{"compound": "the gas-phase reaction Be(OiPr)2 → Be(OH)(OiPr) + propene", "method": "r²SCAN-D4//PBE0-D3(BJ)", "remark": "not checked against measurements", "Δ‡H at 298 K (one step) [kJ/mol]": 244.1}
{"compound": "freestanding (011)-oriented monoclinic ZrO2 (P21/c) thin film with a thickness of 8 cation layers", "system": "per face and per 38 Å² cell: 1 O exchanged, each for 2 F", "method": "r²SCAN+rVV10", "remark": "not checked against measurements", "cation Bader charge averaged over cation layer 1 on both sides (layer 1 = outermost) [e]": 2.68, "cation Bader charge averaged over cation layer 2 on both sides (layer 1 = outermost) [e]": 2.68, "cation Bader charge averaged over cation layer 3 on both sides (layer 1 = outermost) [e]": 2.68, "cation Bader charge averaged over cation layer 4 on both sides (layer 1 = outermost) [e]": 2.67}
{"compound": "an isolated pair of neutral Br and Ta atoms", "system": "lowest electronic state found, the interaction energy over the bare nuclei's repulsion", "method": "scalar-relativistic r²SCAN", "remark": "not checked against measurements; lacks spin-orbit coupling, which matters here", "V(r)/[Z₁Z₂e²/(4πε₀r)] at a separation of 1.1 Å": 0.00392, "V(r)/[Z₁Z₂e²/(4πε₀r)] at a separation of 1.2 Å": 0.00279, "V(r)/[Z₁Z₂e²/(4πε₀r)] at a separation of 1.3 Å": 0.00194, "V(r)/[Z₁Z₂e²/(4πε₀r)] at a separation of 1.4 Å": 0.00131, "V(r)/[Z₁Z₂e²/(4πε₀r)] at a separation of 1.5 Å": 0.000860, "V(r)/[Z₁Z₂e²/(4πε₀r)] at a separation of 1.6 Å": 0.000528}
{"compound": "an extra La atom in amorphous ZrO2", "system": "charge +3, Fermi level at mid-gap, mean over cells' lowest sites", "method": "r²SCAN+rVV10 on r²SCAN geometries", "remark": "not checked against measurements; a learned potential made the glass", "E_sol (ref. bulk La) [eV]": -6.36, "E_sol vs. isolated La atom [eV]": -10.58}
{"compound": "Al substituting for Ru at the Σ3 (112)[1-10] symmetric tilt grain boundary in CsCl-type RuAl", "system": "1.15 solute atoms per nm²", "method": "r2SCAN meta-GGA", "remark": "not checked against measurements", "segregation energy from the same sort of site in bulk RuAl (negative if bound) at the most stable site [eV]": -0.64}
{"compound": "Os grown pseudomorphically on Ta(110)", "method": "r²SCAN+rVV10", "lower principal misfit strain (positive if stretched) (against its own hcp (0001)) [%]": -1.5, "higher principal misfit strain (positive if stretched) (against its own hcp (0001)) [%]": 20.6, "biaxial misfit strain relative to bcc (110) at equal atomic volume (tensile positive) [%]": 8.7}
{"compound": "non-crystalline Al2O3 with 7.2 surface OH groups per square nanometer", "system": "reaction C4H11Si* + H* → C4H10 + H2Si* at a full inhibitor layer of butylsilane (bound by SiH3(nBu) + H* → SiC4H11* + H2; 2.7 per nm²), 1.11 nm² surface unit cell", "method": "rev-vdW-DF2//r²SCAN+rVV10", "remark": "r2SCAN+rVV10 missed its lab check on layers' densities and losses; one patch of a glass that a learned potential made; the slab has a lower form", "kinetic barrier [eV]": 1.67, "reaction energy with products adsorbed [eV]": -0.53, "E_rxn, separated final state [eV]": 0.04, "byproduct desorption energy, E_des [eV]": 0.58}
{"compound": "interstitial Rh atom in fluorinated silicate glass (SiOF) containing 7% F", "system": "q = 0, average of the lowest-energy sites of the cells", "method": "r2SCAN meta-GGA", "remark": "the glass is a bond-switching model", "atoms-in-molecules (AIM) charge on Rh [e]": 0.03, "net spin moment [μ_B]": 1}
{"compound": "Ge–Si bond cleavage in GeH(SiH3)2-SiH3 (a cluster model of SiGe) by F⁻ in aqueous solution", "system": "microsolvated by 3 extra waters, 1 mol/L etchant, direct reaction without forming an adduct, not the most favorable path found", "method": "PBE0-D3(BJ)/SMD//B3LYP-D4", "remark": "this method missed its lab check; rough, as a constrained structure stands in for a saddle; ωB97M-V's barriers for Ge and SiGe are far above those from measured etch rates", "effective activation Gibbs energy at 25 °C (maximum rise above the lowest preceding minimum, reactants included) [kJ/mol]": 187.0}
{"compound": "Si(110) covered with hydrogen except at the reacting site", "system": "band of the Si-Si stretch of SiH2 bonded to two Si (mixed with the Si-Si stretch of SiH3 bonded to Si; motion of the slab's own bonds; one mode per cell) at the reacting site after the step Si2H6(g) → Si2H5* + H* (at two bonded surface atoms (bare Si and bare Si)), 1.3 nm² supercell", "method": "DFT (PBEsol)", "remark": "the product may have lower forms", "vibrational frequency in the harmonic approximation [cm-1]": 477}
{"compound": "tetragonal P42/nmc phase of HfO2 with 25% Zr on cation sites, the dopants filling neighbouring cation planes one after another, planes normal to the polar phase's c axis", "system": "no external stress, supercell composition Hf24Zr8O64", "method": "DFT-LDA", "remark": "the same calculation in r2SCAN+rVV10 missed its lab check; functionals disagree widely", "εr^S (static, mean)": 51.0, "smallest principal value of εr^S (static)": 18.7, "intermediate principal value of the clamped static dielectric tensor": 65.7, "highest principal static relative permittivity at constant strain": 68.4}
{"compound": "gaseous LaBr2(NH2)⁺", "system": "doublet, cation of: amidodibromolanthanum", "method": "ωB97X-D3(BJ)", "ZPVE [eV]": 0.687, "lowest harmonic vibrational frequency [cm-1]": 45, "maximum harmonic vibrational wavenumber [cm-1]": 3551}
{"compound": "gas-phase reaction Sn(SiH3)Cl3 → Sn(SiH3)Cl2 + Cl", "method": "ωB97M(2)//PBE0-D3(BJ)", "bond dissociation enthalpy, ΔH_298 [kJ/mol]": 365.7}
{"compound": "chromium tetraboride (CrB4)", "space_group": "Pnnm", "system": "c < a < b setting", "method": "r2SCAN meta-GGA", "unit-cell parameter a [Å]": 4.704, "b-axis length [Å]": 5.444, "c lattice constant [Å]": 2.847, "experiment": "a = 4.747, b = 5.48, c = 2.868 Å (single crystal, single-crystal X-ray diffraction, on the paper's own axes)"}
{"compound": "Ru", "space_group": "Fm-3m", "system": "Se on Ru's site at the intrinsic stacking fault on (111)", "method": "r²SCAN (VASP)", "remark": "this method missed its lab check; the reference site may not be converged", "change in fault energy per 1% of sites, estimated for a dilute random solid solution [mJ/m²]": 40.2}
{"compound": "HF + Zn(OH)(OZn(OH)(H2O)2)(H2O)2 → ZnF(OH)(H2O)2 + Zn(OH)2(H2O)2 in aqueous solution", "system": "undissociated solutes at 1 mol L⁻¹ in pure water, no explicit solvent molecules", "method": "r²SCAN-D4/SMD//B3LYP-D4", "remark": "checked against only a few measurements; the continuum hydrates HF too weakly", "reaction free energy at 25 °C [kJ/mol]": 8.8}
{"compound": "anatase cell of 12 TiO2 units in which boron replaces 2 of the titanium atoms and 1 oxygen atom is missing", "system": "space group P1, fully optimized lattice, most stable atomic arrangement found", "method": "r²SCAN+rVV10", "remark": "not checked against measurements", "effective CN of Ti atoms": 5.4, "maximum titanium offset with respect to its site in the ideal structure [Å]": 0.31, "maximum oxygen offset with respect to its site in the ideal structure [Å]": 1.06}
{"compound": "cubic yttrium oxide", "space_group": "Ia-3", "system": "Si on the Y site (Si_{Y}), Wyckoff position 24d, coordinated by 6 O at an average distance of 2.28 Å", "method": "DD-RSH-CAM", "remark": "this charge state isn't settled", "dNN(Si–O) at q = +1 [Å]": 1.67, "displacement of Si from the lattice site in charge state +1 [Å]": 0.36, "dNN(Si–O) at q = 0 [Å]": 1.64, "displacement of Si from the lattice site in charge state 0 [Å]": 0.40, "dNN(Si–O) at q = -2 [Å]": 1.69, "displacement of Si from the lattice site in charge state -2 [Å]": 1.12}
{"compound": "non-crystalline In-Zn oxide of metal composition In:Zn = 1:2", "system": "O atom (bonded to 1 In and 3 Zn at 1.94 to 2.32 Å), non-defective cell, melt-quench realization 2", "method": "HSE06 on r²SCAN geometries", "remark": "such values missed their lab check; a learned potential made the glass", "¹⁷O QCC (C_Q) [MHz]": -1.17}
{"compound": "the gas-phase dissociative ionization e⁻ + WO(OH)2 → W(OH)2⁺ + O + 2 e⁻", "method": "CCSD(T)//ωB97X-D3(BJ)", "remark": "not checked against measurements; a large triples correction", "reaction threshold energy from thermochemistry at 0 K [eV]": 14.61}
{"compound": "Gd,Ce-codoped polar orthorhombic (Pca2_1) ZrO2 with Gd on 6.25% and Ce on 3.12% of the cation sites and compensating vacancies on 1.56% of the O sites", "system": "cell relaxed to zero stress, single Zr29Gd2CeO63 SQS, lowest-energy polarization inversion path found with no imposed uniformity, 32 f.u.", "method": "HSE06 on r²SCAN+rVV10 geometries", "remark": "not checked against measurements", "energy barrier for polarization reversal [meV per formula unit]": 25.2}
{"compound": "amorphous InGaZnO4", "system": "O atom (bonded to 1 In and 3 Zn at 1.94 to 2.13 Å), defect-free, quenched sample 7", "method": "LAK on r²SCAN geometries", "remark": "such values missed their lab check; a learned potential made the glass; the sign means little, as η is near 1", "¹⁷O QCC (C_Q) [MHz]": 1.17}
{"compound": "ZB gallium arsenide", "system": "vacancy on the Ga sublattice (V_{Ga}), charge -1, spin 1, about C3v symmetry, nucleus: As with 4 Ga at 2.45 to 2.47 Å, 4.12 Å from the atom with the most spin, mean of 3 alike", "method": "PBEsol on HSE06 geometries", "remark": "probably depends on the cell's size; the isotropic part lacks core polarization; in a test radical the isotropic part was over 25% off the all-electron value", "isotropic hyperfine coupling to arsenic-75 [MHz]": 4.95, "⁷⁵As anisotropic HFCC (A∥ − A_iso)/2 [MHz]": 5.50}
{"compound": "gaseous AlCl2(SMe)", "system": "name: dichloro(methanethiolato)aluminium", "method": "binary-encounter-Bethe (BEB) theory on Hartree-Fock orbitals with an ωB97M-V threshold", "remark": "not checked against measurements", "rate coefficient for ionization by electron impact (Maxwell–Boltzmann distribution, k_BT_e = 2 eV) [m³/s]": 3.3e-16, "rate coefficient for ionization by electron impact (Maxwell–Boltzmann distribution, k_BT_e = 3 eV) [m³/s]": 2.9e-15, "rate coefficient for ionization by electron impact (Maxwell–Boltzmann distribution, k_BT_e = 5 eV) [m³/s]": 2e-14, "rate coefficient for ionization by electron impact (Maxwell–Boltzmann distribution, k_BT_e = 10 eV) [m³/s]": 1.1e-13}
{"compound": "2×1-reconstructed Ge(001), otherwise Cl-terminated", "system": "reaction Si3H8(g) → Si2H5* + SiH3* (dissociative adsorption) at the two atoms of one dimer (bare Ge and bare Ge), surface cell area 2.56 nm²", "method": "HSE06-D3(BJ)//r²SCAN+rVV10 with a ωB97M-V cluster correction", "remark": "r2SCAN+rVV10 missed its lab check on barriers; one fragment hasn't reached its own site; other bonds change too", "barrier for the reverse reaction [eV]": 0.19}
{"compound": "Zn-substituted Co(0001) with 25% Zn in the first atomic layer", "method": "RPBE", "remark": "the added element's arrangement is assumed", "work function φ [eV]": 4.58}
{"compound": "the gas-phase dissociative ionization e⁻ + VO2(OH) → VO2 + OH⁺ + 2 e⁻", "method": "B2GP-PLYP-D3(BJ)//ωB97X-D3(BJ)", "remark": "not checked against measurements", "reaction threshold energy from thermochemistry at 0 K [eV]": 17.97}
{"compound": "amorphous mixed oxide of indium, gallium and zinc in the atomic proportions 1:1:4", "system": "Zn atom (bonded to 4 O; 3.75 Å from the defect) at interstitial H (charge +1; as a hydroxyl; nearest metals Ga at 2.4 Å, Zn at 2.6 Å, In at 2.6 Å, Ga at 3.1 Å and Ga at 3.5 Å)", "method": "LAK on r²SCAN geometries", "remark": "such values missed their lab check; a learned potential made the glass", "⁶⁷Zn C_Q [MHz]": -20.0}
{"compound": "MoBr adsorbed on Mo(111)", "method": "rev-vdW-DF2", "remark": "this method missed its lab check", "E_f [reference phases: Mo(s), HBr(g), H2(g)] [eV]": -2.21}
{"compound": "gaseous isopropoxodimethylaluminium (AlMe2(OiPr))", "system": "C atom (bonded to 3 H and Al; one of 2 alike), isolated molecule", "method": "RPBE ΔSCF on r²SCAN+rVV10 geometries", "remark": "its lab check passed, but lacked some of these elements", "C 1s binding energy (referenced to the vacuum level, calibrated to one measured line) [eV]": 289.52, "ΔBE(C 1s) vs. gas-phase CH4 (reference C bonded to 4 H) [eV]": -1.32}
{"compound": "HBr(ads) on TiN(111) with oxygen termination (1 ML, next nitrogen sites) and an H:O ratio of 1:3 in the terminating layer, H being bound to O", "system": "associative (non-dissociative) adsorption at 1.08 nm⁻²", "method": "r²SCAN+rVV10", "remark": "an idealized termination; at best metastable, as a reacted form is lower in r2SCAN+rVV10", "shortest H···Br hydrogen-bond distance (surface O-H donor) [Å]": 2.72, "largest Br-H bond length change upon adsorption [Å]": 0.007}
{"compound": "alpha-quartz silica", "space_group": "P3_221", "system": "B on the Si site (B_{Si}), lowest-energy structure taken separately for each charge", "method": "r2SCAN meta-GGA", "remark": "not checked against measurements", "defect relaxation volume for q = 0 [Å³]": -5.6}